Calculated properties

When ScHo₃O₆ (R3̄, rhombohedral) is calculated with HSE06, the atomic volume is 13.8 Å³/atom.

We ran r²SCAN on Mg5Pb2 (Ibam) and found that its atomic volume is 24.2 Å³/atom.

When Ag4SiO4 (P42/n) is measured, the volume is 14.75 Å³/atom (diffraction). We ran r²SCAN on silver orthosilicate (Ag₄SiO₄) (P4₂/n, tetragonal) and found that its atomic volume is 14.5 Å³/atom.

When CdSrSi₂P₄ (I4̄, tetragonal) is calculated with r²SCANh, the atomic volume is 22.0 Å³/atom.

When Al₄W₂Ca (I4/mmm, tetragonal) is calculated with r²SCAN, the atomic volume is 17.2 Å³/atom.

As measured, Ga2TeSe2 (I41md) has a volume of 28.26 Å³/atom (diffraction). We ran r²SCAN+rVV10 on Ga₂TeSe₂ (Cc, monoclinic) and found that its atomic volume is 26.5 Å³/atom.

When DyZrSn (I4/mmm) is calculated with r²SCAN, the atomic volume is 26.2 Å³/atom.

When MnCo3Ge2 (P-3m1) is calculated with r²SCAN, the atomic volume is 11.7 Å³/atom.

We ran HSE06 on olivine-type Mg₂SiSe₄ and found that its atomic volume is 23.4 Å³/atom.

When lithium magnesium germanate (Li₂MgGeO₄) (Pmn2₁, orthorhombic) is calculated with r²SCAN, the atomic volume is 10.8 Å³/atom.

When Cr₈O₂₁ (P1, triclinic) is calculated with r²SCAN+U, the atomic volume is 14.0 Å³/atom.

We ran r²SCANh on BiAl2S4 (P4/nnc) and found that its atomic volume is 24.7 Å³/atom.

In experiments on Li2O2 (P63/mmc), the volume is 8.47 Å³/atom (diffraction). We ran r²SCAN on hexagonal dilithium peroxide (P6₃/mmc, hexagonal) and found that its atomic volume is 8.0 Å³/atom.

When MgBaO₂ (P3₁21, trigonal) is calculated with HSE06, the atomic volume is 16.9 Å³/atom.

Experimentally, MgB4 (Pnma) has a volume of 9.04 Å³/atom (diffraction). We ran LDA on MgB4 (Pnma) and found that its atomic volume is 8.6 Å³/atom.

We ran r²SCAN on Sr5Ga3 (I4/mcm) and found that its atomic volume is 35.4 Å³/atom.

We ran r²SCAN+rVV10 on NaHf3S6 (C2/m) and found that its atomic volume is 22.7 Å³/atom.

When CuPtSr₂ (P2₁/m, monoclinic) is calculated with r²SCAN, the atomic volume is 27.1 Å³/atom.

When α-tricalcium dinitride is calculated with r²SCAN+rVV10, the atomic volume is 18.4 Å³/atom.

When HfDy₂S₅ (Pnma, orthorhombic) is calculated with r²SCAN, the atomic volume is 20.1 Å³/atom.

When ZnLa₂As₄ (I4̄m2, tetragonal) is calculated with r²SCAN, the atomic volume is 23.9 Å³/atom.

Measurements on BePd (Pm-3m) find a volume of 11.13 Å³/atom (diffraction). We ran r²SCAN on B2 BePd and found that its atomic volume is 11.1 Å³/atom.

We ran r²SCAN+U+rVV10 on TiGeO₄ (Cmmm, orthorhombic) and found that its atomic volume is 9.8 Å³/atom.

When Ga₂HgSe₃ (C2/m, monoclinic) is calculated with r²SCAN, the atomic volume is 27.2 Å³/atom.

Experiment gives CdMg (Pmma) a volume of 21.31 Å³/atom (diffraction). When B19 CdMg is calculated with r²SCAN+rVV10, the atomic volume is 20.6 Å³/atom.

When Nb₂Ra₅O₁₀ (Cmc2₁, orthorhombic) is calculated with r²SCANh, the atomic volume is 18.1 Å³/atom.

We ran r²SCAN on Sn₃Te₄ (R3̄m, rhombohedral) and found that its atomic volume is 32.9 Å³/atom.

We ran r²SCAN on YSbO4 (P21/c) and found that its atomic volume is 12.7 Å³/atom.

We ran r²SCAN on Ga₂SiTe (I4̄2d, tetragonal) and found that its atomic volume is 25.8 Å³/atom.

Experiment gives AlZr3 (Pm-3m) a volume of 21.18 Å³/atom (diffraction). We ran r²SCAN on L12 AlZr₃ and found that its atomic volume is 21.0 Å³/atom.

When Ni₃Hf₂P₃ (Pnma, orthorhombic) is calculated with r²SCAN, the atomic volume is 13.6 Å³/atom.

In experiments on Ba(ClO4)2 (Fddd), the volume is 13.84 Å³/atom (298 K, diffraction). We ran r²SCAN on barium perchlorate (Ba(ClO₄)₂) (Fddd, orthorhombic) and found that its atomic volume is 13.9 Å³/atom.